## Heusler NbCo$_{2}$Ga
SCAN results
volume per atom: 13.0 Å³/atom
lab value: volume 13.17 Å³/atom (diffraction)

## ordered Hf$_{0.75}$Zr$_{0.25}$S$_{2}$ (space group R-3m), sheet, 1 layer
rMGGAC results
ionization potential: 6.99 eV

## TaRh (space group Pmma)
SevenNet-0 (machine-learned potential) results
lowest zone-centre optic mode frequency (negative when imaginary): 28.93 cm⁻¹

## Hf$_{4}$Ru$_{7}$Ge$_{6}$ (space group Im-3m)
r2SCAN results
lattice parameter along the a axis: 8.105 angstrom

## ordered Sn$_{0.125}$Ge$_{0.75}$Si$_{0.125}$ (space group Cm), neutral germanium vacancy (VGe) (site 10 of 12), 48-atom cell, from the pure elements
PBEsol results
remark: doubtful: it relaxed to a cell whose proportions differ from the given one's by over 8%
ΔE$_{f}$: 0.69 eV

## AgMnO$_{2}$ (space group C2/m), neutral manganese vacancy (VMn), 36-atom cell
r2SCAN results
remark: not the ground state
net μ$_{spin}$ per cell: 29 Bohr magnetons
maximum site-projected spin moment: 3.501 Bohr magnetons

## CoPd$_{4}$Al$_{5}$ (space group P4/mmm), (101) slab, 5.8 Å film
SevenNet-0 (machine-learned potential) results
surface energy γ: 1.68 J m-2

## PtAg$_{3}$ (space group Pm-3m), aluminum atom occupying a platinum lattice site (AlPt), 1 in 8
r2SCAN results
density of states within about 0.4 eV of the Fermi energy: 0.250 states/eV per atom

## Ti$_{3}$NbAl$_{12}$ (space group Im-3m)
SCAN results
density of states within about 0.4 eV of the Fermi energy: 0.540 states/eV per atom

## AsSeCl (space group P3m1)
mTASK results
direction-averaged hole mass m$_{h}$ (harmonic mean): 1.022 mₑ

## CaMg$_{8}$Y$_{3}$ (space group P3m1)
HSE06 results
density of states within about 0.4 eV of the Fermi energy: 0.725 states/eV per atom

## Zr$_{2}$Ge (space group I4/mmm), (100) slab, 3.9 Å film
PBEsol results
vacuum work function: 3.71 eV